First-principles data

r2SCAN run on CdIn2GeN4 [I-42m] finished: volume = 14 Å³/atom
r2SCAN run on Nb2MnFe3 [P63/mmc], (20-21) surface finished: surface energy = 2.6 J/m2
the Boltzmann equation for a metal (on r2SCAN's electron-phonon coupling, with PBEsol's spin-orbit correction) run on ScHf [P-6m2] finished: mean free path of electrons at 300 K in r2SCAN, with any correction for spin-orbit coupling = 2.3 nm, phonon-limited resistivity at 300 K in r2SCAN, with any correction for spin-orbit coupling = 57.36 μΩ cm, resistivity at 300 K of a square wire 8 nm wide in r2SCAN, with any correction for spin-orbit coupling = 50.3 μΩ cm, Drude lifetime of the electrons at 300 K in r2SCAN, with any correction for spin-orbit coupling = 6.5 fs, ratio of the highest to the lowest resistivity by direction in r2SCAN, with any correction for spin-orbit coupling = 1.68, phonon-limited resistivity at 300 K along the best direction in r2SCAN, with any correction for spin-orbit coupling = 41.90 μΩ cm
r2SCAN+U run on BiMnGaO5 [Pbam] finished: theoretical least direct gap = 1.51 eV
r2SCAN run on Ag2MgSiSeS3(110) [Cm] finished: surface energy = 0.4 J/m2
HSE06 run on Li7TaO6 [R3] finished: electronic permittivity = 3.12, lowest optical vibration at Γ = 185 cm⁻¹, highest vibration at Γ, with the longitudinal shift = 804 cm⁻¹
r2SCAN run on BiMg2O4 [Fd-3m] finished: energy of formation = -2.1 eV/atom
r2SCAN run on Al2SiS [I-42d] finished: reflectance at 58.4 nm by TDDFT = 3.8 %, reflectance at 30.4 nm by TDDFT = 0.15 %, depth of absorption at 58.4 nm by TDDFT = 52.7 nm, depth of absorption at 30.4 nm by TDDFT = 339.9 nm
AMSET without the carriers' screening of phonons (r2SCAN's bands fitted to HSE06's, with spin-orbit coupling) run on BaAu2S2 [I4_1/amd] finished: mobility of electrons at 600 K by AMSET = 11 cm²/(V s), peak power factor with electrons at 600 K by AMSET = 7.5 μW/(cm K²), Seebeck coefficient with 10¹⁹ electrons per cm³ at 600 K by AMSET = -372 μV/K, peak figure of merit with electrons at 600 K for an assumed lattice = 0.30, mobility of electrons at 600 K by AMSET along the second-best axis = 8 cm²/(V s), rate at which polar phonons scatter electrons in the pure crystal at 600 K = 338.2 per ps
r2SCAN run on clinopyroxene NaGe2VO6 finished: bulk modulus = 98 GPa
r2SCANh run on CaTeO4 [Pbcn] finished: electronic permittivity = 3.13, lowest optical vibration at Γ = 62 cm⁻¹, highest vibration at Γ, with the longitudinal shift = 823 cm⁻¹
r2SCAN+rVV10 run on AgSn2Se3 [Immm] finished: ratio of the second-greatest to the greatest of the three principal plasma energies = 0.76, share of sunlight that a flat surface absorbs = 51 %, transmittance of daylight through a film 10 nm thick = 16 %, plasmonic quality −ε1/ε2 at 633 nm = 0.00, reflectance at 633 nm = 50 %, contrast of the reflectance between polarisations at 633 nm = 4 points
HSE06 run on NbVO5 [P4/n], temperature: 300 finished: lattice thermal conductivity along c at 300 K by the Boltzmann equation in HSE06 = 2.68 W/(m K)
derived from displacements and Berry phases for the dielectric response (r2SCAN) run on MgMnTe2 [P-4m2] finished: mean frequency of the polar vibrations = 208 cm⁻¹
r2SCAN, for the best-conducting or the mean polarisation run on Os3Ge7 [Im-3m] (remark: above a zero of ε1 at 1.69 eV that is too damped to count) finished: energy of the lowest plasmon for the best-conducting or the mean polarisation = 20.41 eV
r2SCAN run on half-Heusler NbCoGe finished: electronic permittivity = 20.47, lowest optical vibration at Γ = 233 cm⁻¹, highest vibration at Γ, with the longitudinal shift = 349 cm⁻¹, mean frequency of the polar vibrations = 280 cm⁻¹
r2SCAN+rVV10 run on TaNb4Sb2 [I4/mmm] finished: shear modulus = 47 GPa, Young's modulus = 117 GPa
r2SCAN+rVV10 run on monoclinic As2Se3 [P21/c] finished: lattice thermal conductivity in r2SCAN with dispersion forces at 300 K in the best direction = 3.3 W/(m K)
r2SCAN run on YRh4Ge2 [Pnma] finished: energy of formation = -0.8 eV/atom
r2SCAN+rVV10 run on BaMg2In2 [I4/mmm] finished: energy of formation = -0.4 eV/atom
r2SCAN run on B2 ScPt [Pm-3m] finished: volume = 18 Å³/atom; vs expt.: volume 17.45 Å³/atom (diffraction)
r2SCAN+rVV10 run on AgMg2AlS4(230) [Pmn2_1] finished: surface energy = 0.7 J/m2
r2SCAN run on Ag2ZnSiTeSe3 [Cm] finished: volume = 25 Å³/atom
Boltzmann equation in r2SCAN+rVV10 run on CrSnSe3 [R-3] (remark: without scattering by spins) finished: ratio of the lattice thermal conductivity in r2SCAN with dispersion forces at 300 K in the best direction to that in the worst = 7.7, lattice thermal conductivity in its worst direction at 300 K by the Boltzmann equation in r2SCAN = 0.86 W/(m K), mean lattice thermal conductivity at 300 K by the Boltzmann equation in r2SCAN = 4.73 W/(m K)
Boltzmann equation in r2SCAN run on Sc2UO6 [P4_2/mnm] finished: share of the lattice thermal conductivity that is tunnelling between modes at 300 K by the Boltzmann equation in r2SCAN = 5.21 %, ratio of the best direction's lattice thermal conductivity to the worst's at 300 K by the Boltzmann equation in r2SCAN = 1.05, lattice thermal conductivity in its worst direction at 300 K by the Boltzmann equation in r2SCAN = 8.52 W/(m K), mean width of the phonons, as a share of their frequency, at 300 K by the Boltzmann equation in r2SCAN = 1.82 %, mean lattice thermal conductivity in r2SCAN at 300 K = 8.82 W/(m K)
PBEsol, with independent particles run on V3GeN [Cmcm], gap: HSE06, wavelength: 365, period: 100, width: 30, height: 150 finished: film's refractive index n at 365 nm = 2.65, film's extinction coefficient k at 365 nm = 2.41
phonons at Γ and the response to a field (r2SCAN+rVV10) run on MgBeSn2P4 [I-4], temperature: 900, carriers: electrons, doping: 19 finished: static permittivity, as AMSET was given it = 11.4, polar phonon's effective energy = 43 meV
r2SCAN run on Y3Si5 [P-62c] finished: net moment = 0.0 μB/atom
Boltzmann equation in PET-MAD, on a structure that the potential relaxed and DFT didn't run on Sc4C3 [I-43d], temperature: 300 finished: mean lattice thermal conductivity at 300 K by the Boltzmann equation in a learned potential = 10.87 W/(m K), lattice thermal conductivity in its best direction at 300 K by the Boltzmann equation in a learned potential = 10.87 W/(m K), lattice thermal conductivity in its worst direction at 300 K by the Boltzmann equation in a learned potential = 10.87 W/(m K), ratio of the best direction's lattice thermal conductivity to the worst's at 300 K by the Boltzmann equation in a learned potential = 1.00, mean lattice thermal conductivity with one isotope of each element at 300 K by the Boltzmann equation in a learned potential = 11.23 W/(m K), mean width of the phonons, as a share of their frequency, at 300 K by the Boltzmann equation in a learned potential = 0.98 %
r2SCAN, from the Fermi surface run on Sc2CoP [Amm2] finished: mean plasma frequency = 2.31 eV
r2SCAN+U run on Cs3Mn3V4O16 [P-1] (remark: the magnetic order is undecided) finished: net moment = 0.5 μB/atom
r2SCAN+rVV10, for the best-conducting or the mean polarisation run on Zr2Se [Pnnm] (remark: above a zero of ε1 at 1.19 eV that is too damped to count) finished: energy of the lowest plasmon for the best-conducting or the mean polarisation = 19.18 eV